Calculated properties

Formula & Case & Theory & net magnetization [Bohr magnetons per atom] & experiment \\
\hline
Heusler FeCo2Ge & (001) plane strained biaxially by +2% & DFT (r2SCAN) & 1.50 & unstrained FeCo2Ge (Fm-3m): net moment = 1.44 μB/atom \\